1. Ba2BeO3 in No. 12: r2SCAN (remark: without LO-TO splitting) highest phonon wavenumber at q = 0 (without LO–TO splitting) 955 cm^-1
2. pyrochlore Gd2Hf2O7: r2SCAN (remark: without LO-TO splitting) highest phonon wavenumber at q = 0 (without LO–TO splitting) 791 cm^-1 [experiment: highest zone-centre phonon = 767 cm⁻¹ (powder, Raman)]
3. TlGa12As13 in No. 146: r2SCAN (remark: without LO-TO splitting) highest phonon wavenumber at q = 0 (without LO–TO splitting) 266 cm^-1
4. GdLuGaAlO6 in No. 4: HSE06 (remark: without LO-TO splitting) highest phonon wavenumber at q = 0 (without LO–TO splitting) 712 cm^-1
5. Ca15Zn4BeO20 in No. 1: r2SCANh (remark: without LO-TO splitting) highest phonon wavenumber at q = 0 (without LO–TO splitting) 836 cm^-1
6. Sr4La2Bi2Mg3NiTa4O24 in No. 2: r2SCAN (remark: without LO-TO splitting) highest phonon wavenumber at q = 0 (without LO–TO splitting) 802 cm^-1
7. Gd2ScGaO6 in No. 14: HSE06 (remark: without LO-TO splitting) highest phonon wavenumber at q = 0 (without LO–TO splitting) 679 cm^-1
8. Sc2TiO5 in No. 1: r2SCAN (remark: without LO-TO splitting) highest phonon wavenumber at q = 0 (without LO–TO splitting) 786 cm^-1
9. LaTaO4 in P2/c: r2SCAN (remark: without LO-TO splitting) highest phonon wavenumber at q = 0 (without LO–TO splitting) 788 cm^-1 [experiment: LaTaO4 (P21/c): highest zone-centre phonon = 832 cm⁻¹ (polycrystal, 97.5% dense, infrared reflectivity fit)]
10. defect chalcopyrite ZnGa2S4 in No. 82: r2SCAN (remark: without LO-TO splitting) highest phonon wavenumber at q = 0 (without LO–TO splitting) 366 cm^-1
11. BiScO3 in No. 148: r2SCAN (remark: without LO-TO splitting) highest phonon wavenumber at q = 0 (without LO–TO splitting) 692 cm^-1
12. LaHfTaO6 in Pna21: HSE06 (remark: without LO-TO splitting) highest phonon wavenumber at q = 0 (without LO–TO splitting) 852 cm^-1
13. SrNb2O6 in No. 60: HSE06 (remark: without LO-TO splitting) highest phonon wavenumber at q = 0 (without LO–TO splitting) 934 cm^-1
14. Pb3SnO5 in No. 26: r2SCAN (remark: without LO-TO splitting) highest phonon wavenumber at q = 0 (without LO–TO splitting) 658 cm^-1
15. monoclinic WO3 in No. 14: r2SCAN (remark: without LO-TO splitting) highest phonon wavenumber at q = 0 (without LO–TO splitting) 1075 cm^-1
16. palmierite-type Sr3(PO4)2: HSE06 (remark: without LO-TO splitting) highest phonon wavenumber at q = 0 (without LO–TO splitting) 1089 cm^-1 [experiment: highest zone-centre phonon = 1071 cm⁻¹ (powder, Raman)]
17. PbAl2O4 in No. 8: r2SCAN (remark: without LO-TO splitting) highest phonon wavenumber at q = 0 (without LO–TO splitting) 899 cm^-1